Computed values

MnBr2 (manganese dibromide) (P-3m1, #164) by r2SCAN+U+rVV10 → shear modulus 12 GPa, Young's modulus 30 GPa
Ti3N2 (R-3c, #167) by r²SCAN → shear modulus 143 GPa, Young's modulus 358 GPa
RhAs (Pnma) by LDA → shear modulus 72 GPa, Young's modulus 192 GPa
KScW2O8 (potassium scandium double tungstate) (P-3m1, #164) by r2SCAN+rVV10 → shear modulus 21 GPa, Young's modulus 53 GPa
CoPSe (cobalt phosphoselenide) (Pbca, #61) by r2SCAN+rVV10 → shear modulus 116 GPa, Young's modulus 275 GPa
YIn2Sn (P4/mmm) by r2SCAN+rVV10 → shear modulus 24 GPa, Young's modulus 64 GPa
A15 trivanadium silicide (Pm-3n, #223) by PBEsol → shear modulus 50 GPa, Young's modulus 139 GPa; vs expt.: Young's modulus = 213 GPa (ultrasonic)
Ca3Zn (Cmcm, #63) by PBEsol → shear modulus 9 GPa, Young's modulus 23 GPa